{"formula": "SnGeSiN4", "sg": "Pm", "case": "-2.4% biaxial strain in the (100) plane", "xc": "PBEsol", "ΔE vs. the undeformed cell [meV/atom]": 12.62, "average in-plane stress (tensile positive) [GPa]": -6.534}
{"formula": "bronze-phase titania", "xc": "GFN1-xTB (tight binding)", "remark": "doubtful", "CBM effective mass [m₀]": 2.45, "expt.": "TiO2 (anatase, I41/amd): electron mass = 1 m_e (single crystal)"}
{"formula": "WZrTe8", "sg": "P422", "case": "+3.6% biaxial strain in the (001) plane", "xc": "PBEsol", "mean atomic volume [A^3/atom]": 30.3}
{"formula": "Mo3VN4", "sg": "P2/m", "xc": "PET-MAD-S 1.6 (machine-learned potential)", "lowest optical phonon frequency at Γ (imaginary shown as negative) [cm^-1]": -220.3}
{"formula": "Ti2ScKO6", "sg": "Pmm2", "xc": "SevenNet-0 (machine-learned potential)", "remark": "without LO-TO splitting", "highest optical phonon frequency at Γ [cm^-1]": 767}
{"formula": "hafnium germanate", "sg": "P2/c", "xc": "MACE-MPA-0 (machine-learned potential)", "remark": "without LO-TO splitting", "highest optical phonon frequency at Γ [cm^-1]": 741}
{"formula": "GaInO3", "sg": "R-3c", "xc": "r2SCAN", "density ρ [g/cm3]": 7.202, "mean nearest-neighbour distance [Å]": 1.994, "lattice parameter along the a axis [Å]": 5.311, "c [Å]": 13.17, "Ga-site bond length averaged over the 6 nearest neighbours [Å]": 1.978}
{"formula": "rock-salt indium monoselenide", "sg": "Fm-3m", "xc": "PET-MAD-S 1.6 (machine-learned potential)", "relative energy vs. the I4/mcm polymorph [meV/atom]": 5.09}
{"formula": "IrNa4O4", "sg": "I4/m", "case": "-3.6% uniaxial strain along [110]", "xc": "r2SCAN", "calculated electronic band gap [eV]": 0.00}
{"formula": "iron", "sg": "Im-3m", "case": "spins alternating (001) planes", "xc": "RPBE", "electronic density of states near the Fermi level (within about 0.4 eV) [states/eV per atom]": 2.474, "maximum spin magnetic moment on a single atom [Bohr magnetons]": 0.714, "expt.": "Fe (bcc, Im-3m): ordered moment = 2.22 μB (for Fe, polarised neutron diffraction)"}
{"formula": "3C-silicon carbide", "sg": "F-43m", "xc": "PBE", "mean atomic volume [A^3/atom]": 10.6, "expt.": "volume = 10.35 Å³/atom (diffraction)"}
{"formula": "Ni2CoFe3", "sg": "P4/mmm", "case": "+1% biaxial strain in the (001) plane", "xc": "MEAM (force field)", "mean atomic volume [A^3/atom]": 11.6}
{"formula": "Al2Ru", "sg": "Pmmn", "xc": "PBE", "density ρ [g/cm3]": 5.116, "mean nearest-neighbour distance [Å]": 2.537, "lattice parameter along the a axis [Å]": 4.142, "cell length b [Å]": 5.821, "c [Å]": 4.175, "Al-site bond length averaged over the 3 nearest neighbours [Å]": 2.538, "expt.": "Al2Ru (Fddd): density = 6.206 g/cm³ (X-ray)"}
{"formula": "Sn2Co2Ni", "sg": "P3m1", "xc": "LDA", "mean atomic volume [A^3/atom]": 14.6}
{"formula": "CdSnSSe", "case": "ultrathin sheet", "xc": "LAK", "remark": "doubtful", "E_vac − E_VBM [eV]": 4.09}
{"formula": "ordered WSe1.5Te0.5", "sg": "P3m1", "case": "-0.5% biaxial strain in the (0001) plane", "xc": "rev-vdW-DF2", "mean atomic volume [A^3/atom]": 21.6}